Calculated properties

| compound | space group | system | functional | remark | result | experimental value |
|---|---|---|---|---|---|---|
| ScOI | C2/m | -3% biaxial strain parallel to (100), zero out-of-plane strain | PET-MAD-S 1.6+D3(BJ) (machine-learned potential) | - | strain energy per atom 21.82 meV atom⁻¹; average in-plane stress (tensile positive) -5.662 GPa | - |
| Co3Ga | Cmcm | in the ferromagnetic phase | LDA | - | average volume per atom 10.6 Å3/atom | - |
| HgMg2Zn2SeTe4 | Cm | - | r2SCAN | - | direction-averaged hole mass mh (harmonic mean) 0.268 m₀ | - |
| TaZr2Se4Te2 | P3m1 | - | rev-vdW-DF2 | - | formation energy -0.91 eV atom⁻¹ | - |
| SrYAuSe3 | Cmcm | - | HSE06 | - | calculated smallest valence-to-conduction band gap at the same k-point 2.042 eV | - |
| Y4CoPtPd | P2/m | - | SevenNet-l3i5 (machine-learned potential) | - | average volume per atom 23.5 Å3/atom | - |
| RuAl2 | I4/mmm | +0.75% isotropic strain within the (100) plane | SCAN | - | average volume per atom 13.7 Å3/atom | - |
| Sc2TiCu | P4/mmm | - | r2SCAN | - | average volume per atom 18.9 Å3/atom | - |
| C6H3I2NO3 | P-1 | - | HSE06+D3(BJ) | - | calculated energy band gap 2.67 eV | - |
| C12H10Cl2HgN2O4 | P-1 | at 2 gigapascals | HSE06+D3 | - | conduction-band effective mass 3.33 m₀ | - |
| Ti6Ga2O | Fm-3m | - | MACE-MPA-0 (machine-learned potential) | - | G_VRH 46.28 GPa; Hill-averaged Young's modulus 126.1 GPa; single-crystal elastic constant C11 170.2 GPa; single-crystal elastic constant C12 143.7 GPa; single-crystal elastic constant C44 99.42 GPa; νH 0.362 | - |
| BaLaFeRuO6 | P-421m | - | r2SCAN | - | formation energy -2.41 eV atom⁻¹ | - |
| Sc2GaSb | Cmcm | - | r2SCAN | - | average volume per atom 22.8 Å3/atom | - |
| In5Al3As5Sb3 | R3m | - | r2SCAN | - | mass per unit volume 5.045 g/cc; average nearest-neighbor distance 2.608 angstrom; length of lattice vector a 4.318 angstrom; c-axis lattice parameter 85.33 angstrom; average Al-site bond length (4 nearest neighbors) 2.586 angstrom | - |
| La2ScAlO6 | P-6m2 | - | SevenNet-0 (machine-learned potential) | - | single-crystal elastic constant C11 153.4 GPa; single-crystal elastic constant C12 104.7 GPa; single-crystal elastic constant C13 50.44 GPa; single-crystal elastic constant C33 314.4 GPa; single-crystal elastic constant C44 -148.2 GPa | - |
| SrAuAl | Pnma | - | MACE-MPA-0 (machine-learned potential) | without LO-TO splitting | highest optical phonon frequency at Γ 217 cm-1 | - |
| Ga2AlB2N5 | R3m | - | TM | - | conduction-band effective mass 0.42 m₀ | - |
| Sb4As2TeS3 | Cm | +1.6% uniaxial strain along [010], other dimensions held | rev-vdW-DF2 | - | strain energy per atom 1.599 meV atom⁻¹; σ (uniaxial, tension positive) 1.270 GPa | - |
| MnGeI4 | C2/m | - | rVV10 | - | calculated energy band gap 1.22 eV | - |
| Rb4TaNb3N8 | P-4 | - | HSE06 | - | onset energy of strong light absorption (abs. coeff. 10/μm) 3.215 eV; R(589 nm) 19.34 %; 589 nm refractive index 2.570; extinction coefficient at 589 nm 0.000; 193 nm refractive index 2.165; extinction coefficient at 193 nm 0.766 | - |
| Pt2P | P4/mmm | - | PBEsol | - | average DOS within approximately ±0.4 eV of the Fermi level 0.385 states/eV per atom | - |
| C3H5N9 | P-1 | - | HSE06+D3 | - | calculated smallest valence-to-conduction band gap at the same k-point 4.789 eV | - |
| Ba2Mg2Sb3 | C2/m | uniaxial strain ε = +1% along [001] | HSE06 | - | calculated smallest valence-to-conduction band gap at the same k-point 0.798 eV; strain energy per atom 0.643 meV atom⁻¹; σ (uniaxial, tension positive) 0.620 GPa | - |
| PdPt5 | C2/m | at 2.5 gigapascals | r2SCAN | - | average DOS within approximately ±0.2 eV of the Fermi level 1.698 states/eV per atom | - |
| Cm3CdO4 | R-3m | - | PBEsol | - | average volume per atom 14.7 Å3/atom | - |
| CoPtNi6 | P-6m2 | - | HSE06 | doubtful: the cell isn't fully relaxed | average volume per atom 12.2 Å3/atom | - |
| Pb2SeS | P4/mmm | +3% [001]/[110] shear strain | HSE06 | - | calculated energy band gap 0.62 eV | unstrained PbS0.5Se0.5 (alloy, Fm-3m): band gap 0.33 eV (300 K) |
| Ti4CrMoPt2 | P4/mmm | - | PBEsol | - | formation energy -0.58 eV atom⁻¹ | - |
| Ga2Al2NSb3 | C2 | - | MACE-MPA-0 (machine-learned potential) | - | lowest q = 0 optical phonon frequency ν_opt (minus sign if imaginary) 63.18 cm-1 | - |
| C20H12N4S4 | C2/c | - | HSE06+D3(BJ) | doubtful: the cell isn't fully relaxed | formation energy 0.05 eV atom⁻¹ | - |
| ZrPdGe | P6_3mc | - | LDA (VWN) | doubtful: it includes the strain energy of another functional's geometry | total energy with respect to the Pnma structure 96.64 meV atom⁻¹ | - |
| Nb2V3Mo | R-3m | - | HSE06 | - | lowest q = 0 optical phonon frequency ν_opt (minus sign if imaginary) 181.0 cm-1 | - |